formula & symmetry & case & method & remark & result & expt. \\
\hline
infinite-layer CaCuO2 & - & uniaxial strain ∥ [110]: +1.5% & PET-MAD-S 1.6 (machine-learned potential) & without LO-TO splitting & maximum zone-center phonon frequency (no LO-TO splitting) 576 cm^-1 & CaCuO2 (infinite-layer, P4/mmm): highest zone-centre phonon = 573 cm⁻¹ (film, 300 K, infrared reflectivity) \\
Sc2NaCuO4 & R-3m, rhombohedral & m/n superlattice, m = 1, n = 1 & SevenNet-l3i5 (machine-learned potential) & - & atomic volume 13.8 A^3/atom & - \\
ordered LiCl0.75Br0.25 & Pm-3m, cubic & +1.2% biaxial strain parallel to (001) & PBEsol & - & atomic volume 17.5 A^3/atom & - \\
ordered Cd0.5Zn0.5S0.75Se0.25 & Cmm2, orthorhombic & under uniaxial strain of +3.6% in the [010] direction, other dimensions fixed & Stillinger-Weber (force field) & - & E_strained − E_unstrained 11.42 meV/atom; uniaxial tensile stress (negative in compression) 4.323 GPa & - \\
zinc-blende Si0.5Ge0.5 & - & +1.2% biaxial strain parallel to (111) & r2SCAN & - & E_strained − E_unstrained 3.730 meV/atom; mean in-plane stress (negative in compression) 2.399 GPa & - \\
CsAgPo & P4/nmm, tetragonal & - & HSE06 & - & average electron effective mass 0.13 m₀ & - \\
Sc3HfZr2Ni6 & C2/m, monoclinic & - & vdW-DF-cx & - & electronic density of states near the Fermi level (within about 0.4 eV) 0.887 states/eV per atom & - \\
Be2CuGaTe4 & I-42m, tetragonal & - & PBEsol & - & atomic volume 24.4 A^3/atom & - \\
Sr3Ti2SnO9 & P-3m1, trigonal & uniaxial strain ∥ [11-20]: -2.4% & evGW@r²SCAN & - & computed minimum direct band gap 5.576 eV & - \\
Ba2AsI & R-3m & - & PBEsol & - & compression modulus 27 GPa & - \\
Pt3Au6ZnHg2 & Cmm2, orthorhombic & +2% biaxial strain parallel to (100) & PBEsol & - & atomic volume 16.9 A^3/atom & - \\
Nb2Pt & I4/mcm, tetragonal & fixed Nb2Co cell & PBEsol & - & ρ_0 × λ (∥ c) 9.733 10⁻¹⁶ Ω m² & - \\
In2AlAsSb2 & I-4m2, tetragonal & +1.5% biaxial strain parallel to (001) & PBEsol & - & E_strained − E_unstrained 2.882 meV/atom; mean in-plane stress (negative in compression) 0.973 GPa & - \\
ReFeB2 & Amm2, orthorhombic & - & r2SCAN & without LO-TO splitting & maximum zone-center phonon frequency (no LO-TO splitting) 741 cm^-1 & - \\
Ba2Cu2STeSe & Cm & - & PBEsol & - & atomic volume 24.9 A^3/atom & - \\
Sc2TiRu3Si3 & Amm2, orthorhombic & - & PET-MAD-S 1.6 (machine-learned potential) & - & atomic volume 14.9 A^3/atom & - \\
PdPtSb & F-43m, cubic & - & HSE06 & - & heat of formation -0.39 eV/atom & - \\
CmNi2 & Fd-3m, cubic & - & PBEsol & - & lattice constant a 7.045 Å; mass density 13.85 g cm⁻³; ⟨d_NN⟩ 2.634 Å & - \\
ZnGa2SiO6 & P-3m1, trigonal & fixed ZnGa2GeO6 cell & HISS & - & computed minimum direct band gap 3.013 eV & - \\
CaMgVI6 & P312, trigonal & - & vdW-DF2 & - & heat of formation -1.38 eV/atom & - \\
Y4AsP2Te & Cmmm, orthorhombic & - & PBEsol & - & electronic density of states near the Fermi level (within about 0.2 eV) 0.215 states/eV per atom; G_VRH 55.05 GPa; Hill-averaged Young's modulus 135.6 GPa; Voigt-Reuss-Hill Poisson ratio ν_VRH 0.232; polycrystalline longitudinal sound velocity 5.414 km/s; isotropic aggregate V_S 3.199 km/s & - \\
TaAlB4 & P6/mmm, hexagonal & - & PBEsol & - & heat of formation -0.40 eV/atom & - \\
Al7As2Sb5 & R3m, rhombohedral & - & optB86b-vdW & doubtful: it includes the strain energy of another functional's geometry & heat of formation -0.22 eV/atom & - \\
CdSc4C2S & P-6m2, hexagonal & - & PBEsol & - & mass density 4.363 g cm⁻³; ⟨d_NN⟩ 2.443 Å; lattice constant a 3.352 Å; lattice parameter c 13.63 Å; mean distance between the cadmium site and the 12 closest atoms 3.314 Å & - \\